{"formula": "zircon (ZrSiO4)", "measured": "volume 10.95 Å³/atom (diffraction)", "xc": "first-order quasi-harmonic phonons in HSE06 (with r2SCAN's k-mesh correction)", "vibrationally corrected HSE06 volume V at T = 300 K [A^3/atom]": 10.96, "degree of cancellation of the positive part of the thermal expansion by negative-γ phonon modes at 300 K with the HSE06 hybrid functional [%]": 14}
{"formula": "MoN", "sg": "P-6m2", "measured": "MoN (P63mc): shear modulus 190 GPa (ultrasonic sound velocities)", "xc": "r²SCAN", "modulus of elasticity in shear [GPa]": 209, "Young's modulus of elasticity [GPa]": 528}
{"formula": "Ti2Zr2LaBa3N8", "sg": "Cm", "xc": "r²SCAN", "atomic volume [A^3/atom]": 17}
{"formula": "In5RbTe8", "sg": "I-4m2", "case": "temperature: 300", "xc": "Boltzmann equation in PET-MAD, on a structure that the potential relaxed and DFT didn't", "mean ratio of phonon linewidth to phonon frequency at 300 K from the Boltzmann equation with MLIP force constants [%]": 8.66}
{"formula": "CdHg2MgSe4", "sg": "I-42m", "xc": "r2SCAN+rVV10", "aa component of the lattice thermal conductivity tensor at 300 K (BTE with r2SCAN force constants) [W/mK]": 0.72, "b-axis lattice thermal conductivity at 300 K from the Boltzmann transport equation with r2SCAN [W/mK]": 0.72, "lattice thermal conductivity along the c axis at 300 K (BTE, r2SCAN) [W/mK]": 0.38, "Λ at κ_cum/κ_L = 0.5 (r2SCAN phonon BTE, 300 K) [nm]": 5.5, "direction-averaged phonon thermal conductivity of the isotopically pure crystal at 300 K from the Boltzmann transport equation with r2SCAN [W/mK]": 0.61, "four-phonon (4ph) share of scattering among the phonons responsible for heat transport at 300 K from the Peierls–Boltzmann equation in r2SCAN [%]": 40.5}
{"formula": "RhH3", "sg": "Cmcm", "case": "(010) surface", "xc": "r2SCAN+rVV10", "vacuum work function [eV]": 5.4}
{"formula": "WSr3O6", "sg": "P21/c", "xc": "r2SCAN+U", "atomic volume [A^3/atom]": 14}
{"formula": "rutile TiO2", "sg": "P42/mnm", "case": "gap: own, wavelength: 589, thickness: 500", "xc": "r2SCAN with independent particles and r2SCAN's gap, at 589 nm", "sub-direct-gap refractive index n(589 nm)": 2.92, "optical birefringence at λ = 589 nm (provided ħω is below the direct bandgap)": 0.247}
{"formula": "VO", "sg": "Pmmn", "case": "start: r²SCAN", "xc": "G₀W₀@r2SCAN", "G₀W₀(r²SCAN) bandgap [eV]": 2.40, "smallest direct QP gap between same-spin bands from single-shot GW on r2SCAN [eV]": 2.51, "splitting between majority- and minority-spin conduction band minima in r²SCAN-based G0W0 [eV]": 0.00, "valence band edge spin splitting (G0W0 on r2SCAN) [eV]": 0.00}
{"formula": "TiOsP", "sg": "P-62m", "case": "(20-21) surface", "xc": "r2SCAN+rVV10", "surface energy σ [J m⁻²]": 2.2}
{"formula": "La3Sb2Te", "sg": "Immm", "case": "spin-orbit: if heavy", "xc": "the bands' velocities (r2SCAN, with PBEsol's spin-orbit correction)", "plasma frequency ω_p (r²SCAN, with any spin-orbit correction) [eV]": 3.35}
{"formula": "PtLa2P2", "sg": "Pnma", "xc": "r²SCAN", "atomic volume [A^3/atom]": 24}
{"formula": "AlMgRbP2", "sg": "P2/m", "xc": "HSE", "magnetic moment per atom [μB/atom]": 0.0}
{"formula": "KNaPbCd3O6", "sg": "P3112", "case": "(11-22) surface", "xc": "r²SCAN", "surface energy σ [J m⁻²]": 0.7}
{"formula": "CoPN2", "sg": "Fdd2", "xc": "r²SCAN", "magnetic moment per atom [μB/atom]": 0.5}
{"formula": "CsCaInS3", "sg": "Cmcm", "case": "gap: HSE06", "xc": "r2SCAN with the gap of HSE06, with independent particles", "absorber thickness for OD = 3 at λ = 193 nm [nm]": 75, "Re(ñ) of the film at 193 nm": 2.45, "Im(ñ) of the film at 193 nm": 1.38}